| Compound | Symmetry | Functional | Remark | Result | expt. |
|---|---|---|---|---|---|
| orthorhombic Fe2Cr3O12 | Pbcn | r²SCAN+U | - | largest site-resolved magnetic moment 3.98 μ_B; saturation magnetisation μ_0M_s 0.00 T; E(lowest non-FM order) − E(FM) -7 meV per magnetic atom | - |
| CaTiF5 | C2/c | r²SCAN+U | the magnetic order is undecided | largest site-resolved magnetic moment 0.70 μ_B; saturation magnetisation μ_0M_s 0.11 T; E(lowest non-FM order) − E(FM) 0.0 meV per magnetic atom | - |
| orthorhombic Mn2Ir | Pnma | DFT (r2SCAN) | - | largest site-resolved magnetic moment 3.68 μ_B; saturation magnetisation μ_0M_s 0.00 T; magnitude of the spin polarization at the Fermi level 0.0 %; E(lowest non-FM order) − E(FM) -348 meV per magnetic atom | - |
| monoclinic Co2(PO4)(OH) | Cc | r²SCAN+U | - | largest site-resolved magnetic moment 2.61 μ_B; saturation magnetisation μ_0M_s 0.00 T; E(lowest non-FM order) − E(FM) -13 meV per magnetic atom | - |
| tetragonal Cs2MnPdCl6 | P4/mmm | r²SCAN+U | - | largest site-resolved magnetic moment 4.41 μ_B; saturation magnetisation μ_0M_s 0.00 T; E(lowest non-FM order) − E(FM) -65 meV per magnetic atom | - |
| monoclinic Co4Fe5Ge3O16 | C2 | DFT (r2SCAN) | - | largest site-resolved magnetic moment 3.62 μ_B; saturation magnetisation μ_0M_s 0.97 T; E(lowest non-FM order) − E(FM) -87 meV per magnetic atom | - |
| LiNiF3 | R-3 | r²SCAN+U | - | largest site-resolved magnetic moment 1.75 μ_B; saturation magnetisation μ_0M_s 0.00 T; E(lowest non-FM order) − E(FM) -25 meV per magnetic atom | - |
| Sr2HgNi2O5 | P-3m1 | r²SCAN+U | - | largest site-resolved magnetic moment 1.58 μ_B; saturation magnetisation μ_0M_s 0.00 T; E(lowest non-FM order) − E(FM) -4 meV per magnetic atom | - |
| tetragonal MnNiPd | I4mm | DFT (r2SCAN) | - | largest site-resolved magnetic moment 3.81 μ_B; saturation magnetisation μ_0M_s 0.00 T; magnitude of the spin polarization at the Fermi level 0.0 %; E(lowest non-FM order) − E(FM) -22 meV per magnetic atom | - |
| cubic EuHg | Pm-3m | DFT (r2SCAN) | - | largest site-resolved magnetic moment 6.94 μ_B; saturation magnetisation μ_0M_s 0.00 T; magnitude of the spin polarization at the Fermi level 0.0 %; E(lowest non-FM order) − E(FM) -41 meV per magnetic atom | - |
| tetragonal NaCuNiF6 | P42/m | r²SCAN+U | - | largest site-resolved magnetic moment 1.62 μ_B; saturation magnetisation μ_0M_s 0.00 T; E(lowest non-FM order) − E(FM) -152.7 meV per magnetic atom | - |
| hexagonal EuPt5H3 | P6mm | DFT (r2SCAN) | the magnetic order is undecided | largest site-resolved magnetic moment 6.70 μ_B; saturation magnetisation μ_0M_s 0.00 T; magnitude of the spin polarization at the Fermi level 0.0 %; E(lowest non-FM order) − E(FM) -3 meV per magnetic atom | - |
| orthorhombic Na5Ti3O8 | F222 | r²SCAN+U | the magnetic order is undecided | largest site-resolved magnetic moment 0.35 μ_B; saturation magnetisation μ_0M_s 0.07 T; E(lowest non-FM order) − E(FM) 0.0 meV per magnetic atom | - |
| TiFe3Co8Al4 | P4/mmm | DFT (r2SCAN) | - | largest site-resolved magnetic moment 2.97 μ_B; saturation magnetisation μ_0M_s 1.01 T; magnitude of the spin polarization at the Fermi level 93 %; E(lowest non-FM order) − E(FM) 5 meV per magnetic atom | - |
| rhombohedral Co3RuS8 | R-3 | DFT (r2SCAN) | - | largest site-resolved magnetic moment 1.09 μ_B; saturation magnetisation μ_0M_s 0.20 T; magnitude of the spin polarization at the Fermi level 100 %; E(lowest non-FM order) − E(FM) 49 meV per magnetic atom | - |
| Cs2NiGeBr6 | P-6m2 | DFT (r2SCAN) | - | largest site-resolved magnetic moment 1.56 μ_B; saturation magnetisation μ_0M_s 0.00 T; E(lowest non-FM order) − E(FM) -3 meV per magnetic atom | - |
| monoclinic CuNi(BO3)F | Pc | r²SCAN+U | - | largest site-resolved magnetic moment 1.70 μ_B; saturation magnetisation μ_0M_s 0.00 T; E(lowest non-FM order) − E(FM) -13.2 meV per magnetic atom | - |
| L21 Fe2TiSb | - | DFT (r2SCAN) | - | largest site-resolved magnetic moment 1.72 μ_B; saturation magnetisation μ_0M_s 0.00 T; magnitude of the spin polarization at the Fermi level 0.0 % | - |
| Cs2NaCu3F12 | C2 | DFT (r2SCAN) | - | largest site-resolved magnetic moment 1.17 μ_B; saturation magnetisation μ_0M_s 0.00 T | - |
| monoclinic Ni2Hf2Ta3O13 | Pm | DFT (PBE) | - | largest site-resolved magnetic moment 0.79 μ_B; saturation magnetisation μ_0M_s 0.00 T; magnitude of the spin polarization at the Fermi level 0.0 %; E(lowest non-FM order) − E(FM) -49 meV per magnetic atom | - |
| cubic Mn3Ni12Rh8B6 | Fm-3m | DFT (r2SCAN) | the magnetic order is undecided | largest site-resolved magnetic moment 3.70 μ_B; saturation magnetisation μ_0M_s 0.61 T; magnitude of the spin polarization at the Fermi level 4 % | - |
| orthorhombic CuPdO2 | Pmna | DFT (r2SCAN) | - | largest site-resolved magnetic moment 0.58 μ_B; saturation magnetisation μ_0M_s 0.00 T; E(lowest non-FM order) − E(FM) -50 meV per magnetic atom | - |
| SrCu2O3 | P4/mmm | DFT (r2SCAN) | - | largest site-resolved magnetic moment 0.58 μ_B; saturation magnetisation μ_0M_s 0.10 T; magnitude of the spin polarization at the Fermi level 29 %; E(lowest non-FM order) − E(FM) 92 meV per magnetic atom | - |
| tetragonal K2NbVF6 | I4/m | DFT (PBE) | - | largest site-resolved magnetic moment 2.19 μ_B; saturation magnetisation μ_0M_s 0.00 T | - |
| orthorhombic Li2Mn3F12 | Cmm2 | r²SCAN+U | the magnetic order is undecided | largest site-resolved magnetic moment 4.12 μ_B; saturation magnetisation μ_0M_s 0.66 T; E(lowest non-FM order) − E(FM) 0.0 meV per magnetic atom | - |
| tetragonal GdAgAu | I4mm | DFT (r2SCAN) | - | largest site-resolved magnetic moment 7.11 μ_B; saturation magnetisation μ_0M_s 0.00 T; magnitude of the spin polarization at the Fermi level 0.0 %; E(lowest non-FM order) − E(FM) -13 meV per magnetic atom | - |
| Cu2O(SeO3) | C2/m | r²SCAN+rVV10 | - | largest site-resolved magnetic moment 0.65 μ_B; saturation magnetisation μ_0M_s 0.00 T; E(lowest non-FM order) − E(FM) -24 meV per magnetic atom | Cu2O(SeO3) (P213): saturation moment per atom = 0.151 μB (single crystal, 5 K, magnetometry); Cu2O(SeO3) (cubic chiral, P213): ordered moment = 0.92 μB (for Cu, 20 K, neutron powder diffraction) |
| monoclinic LiAgFeF6 | C2 | r²SCAN+U | - | largest site-resolved magnetic moment 4.05 μ_B; saturation magnetisation μ_0M_s 0.00 T; E(lowest non-FM order) − E(FM) -3.9 meV per magnetic atom | - |
| rhombohedral FeCo3CuAl3 | R-3m | DFT (r2SCAN) | - | largest site-resolved magnetic moment 2.87 μ_B; saturation magnetisation μ_0M_s 0.72 T; magnitude of the spin polarization at the Fermi level 1 %; E(lowest non-FM order) − E(FM) 36 meV per magnetic atom | - |
| tetragonal Co2PtS3 | P42/mmc | r²SCAN+rVV10 | - | largest site-resolved magnetic moment 2.08 μ_B; saturation magnetisation μ_0M_s 0.00 T; E(lowest non-FM order) − E(FM) -169 meV per magnetic atom | - |
| trigonal Co2Ni7H3 | P-31m | DFT (r2SCAN) | - | largest site-resolved magnetic moment 2.05 μ_B; saturation magnetisation μ_0M_s 0.84 T; magnitude of the spin polarization at the Fermi level 71 %; E(lowest non-FM order) − E(FM) 12 meV per magnetic atom | - |
| Sr2FeRuO6 | I4/m | DFT (r2SCAN) | - | largest site-resolved magnetic moment 3.77 μ_B; saturation magnetisation μ_0M_s 0.00 T; E(lowest non-FM order) − E(FM) -90 meV per magnetic atom | - |